Simulation summary

1. ZrSnS3 (Pnma): r²SCANh (remark: the highest polar mode's) TO phonon at Γ 338 cm⁻¹
2. L21 Ni2TiGa: optB88-vdW formation energy -0.53 eV/atom [measured: formation enthalpy = -170 kJ/mol (give or take 0.023, by high-temperature direct reaction calorimetry)]
3. B2 YMg: MS2 volume 27.1 Å³/atom [measured: volume = 27.37 Å³/atom (diffraction)]
4. beta-FeB: AM05 volume 7.7 Å³/atom [measured: volume = 8.23 Å³/atom (300 K, diffraction)]
5. orthorhombic CeNiC2 (Amm2, #38): revPBE+D3 lattice constant a 3.749 Å, lattice constant b 4.509 Å, lattice constant c 5.959 Å [measured: a = 3.874, b = 4.546, c = 6.159 Å (orthorhombic Amm2, 293 K, single crystal XRD, on the paper's own axes)]
6. corundum-type V2O3 (R-3c): DFT-PBEsol volume 9.4 Å³/atom [measured: volume = 9.86 Å³/atom (diffraction)]
7. NaCl-type InTe: DFT (r2SCAN) (remark: the same as without the splitting, since it is a metal in r²SCAN) highest phonon at Γ with LO-TO splitting 81.9 cm⁻¹
8. CeB4 (P4/mbm): r²SCAN+D3 magnetic moment 0.03 μB/atom
9. marcasite-type RuSb2: r²SCAN+D3 formation energy -0.31 eV/atom [measured: formation enthalpy = -50.39 kJ/mol (powder, high-temperature direct synthesis calorimetry)]
10. body-centered cubic V: vdW-DF3-opt2 bulk modulus 191 GPa [measured: bulk modulus = 161.9 GPa (298 K)]
11. tetragonal TlSe (I4/mcm): HSE06+D3 volume 26.9 Å³/atom [measured: volume = 28.02 Å³/atom (diffraction)]
12. monoclinic TiS3 (P21/m, #11): BLYP (remark: it relaxed far from the starting structure; without LO-TO splitting) highest zone-center phonon 530 cm-1 [measured: highest zone-centre phonon = 556 cm⁻¹ (monoclinic, 300 K, Raman spectroscopy)]